{"compound": "HfNH", "space_group": "F-43m", "method": "r2SCAN meta-GGA", "lowest zone-center optical phonon frequency (negative if imaginary) [cm-1]": 377.8}
{"compound": "Y6C2NO3", "space_group": "C2/m", "method": "r2SCAN meta-GGA", "lowest zone-center optical phonon frequency (negative if imaginary) [cm-1]": 138.5}
{"compound": "WNbSiN", "space_group": "Pmm2, no. 25", "method": "PET-MAD-S 1.6 (machine-learned potential)", "lowest zone-center optical phonon frequency (negative if imaginary) [cm-1]": 162.3}
{"compound": "CdSb2", "space_group": "I4122, no. 98", "system": "-0.75% biaxial strain in the (110) plane", "method": "r2SCAN meta-GGA", "lowest zone-center optical phonon frequency (negative if imaginary) [cm-1]": 37.28}
{"compound": "CdMgPtSb", "space_group": "F-43m, no. 216", "method": "GGA-PBEsol", "lowest zone-center optical phonon frequency (negative if imaginary) [cm-1]": 18.44}
{"compound": "ThSi2-type YSi2", "space_group": "I41/amd, no. 141", "system": "+3% biaxial strain in the (110) plane", "method": "PET-OMat-S (machine-learned potential)", "lowest zone-center optical phonon frequency (negative if imaginary) [cm-1]": 82.78}
{"compound": "InGaPSb", "space_group": "P3m1", "system": "+4.5% shear strain between [0001] and [1-100]", "method": "r2SCAN meta-GGA", "lowest zone-center optical phonon frequency (negative if imaginary) [cm-1]": 47.01}
{"compound": "epsilon-InSe", "space_group": "P-6m2", "method": "rev-vdW-DF2", "lowest zone-center optical phonon frequency (negative if imaginary) [cm-1]": 13.67, "average κL at 300 K [W/mK]": 5.843, "lattice thermal conductivity perpendicular to the c axis at 300 K [W/mK]": 8.269, "lattice contribution to the c-axis thermal conductivity at 300 K [W/mK]": 0.991, "average κL at 300 K (isotopically pure) [W/mK]": 5.943, "expt.": "InSe (R3m): thermal conductivity = 8.5 W/(m K) (in the basal plane, 295 K, beam-offset time-domain thermoreflectance); InSe (γ, R3m): thermal conductivity = 8.5 W/(m K) (in the basal plane), thermal conductivity = 0.76 W/(m K) (along c)"}
{"compound": "high-temperature hexagonal BaAl2O4", "system": "+0.75% uniaxial strain along [1-100]", "method": "B3LYP+SOC", "lowest zone-center optical phonon frequency (negative if imaginary) [cm-1]": 39.97}
{"compound": "ordered Ta2Si0.25Ge0.75", "space_group": "P422, no. 89", "method": "r2SCAN meta-GGA", "lowest zone-center optical phonon frequency (negative if imaginary) [cm-1]": 85.87}
{"compound": "BaIrRhO6", "space_group": "P312", "system": "+0.5% uniaxial strain along [0001]", "method": "r2SCAN meta-GGA", "lowest zone-center optical phonon frequency (negative if imaginary) [cm-1]": 83.34}
{"compound": "In2Ga3BN6", "space_group": "Pmm2, no. 25", "method": "GGA-PBEsol", "lowest zone-center optical phonon frequency (negative if imaginary) [cm-1]": -244.5}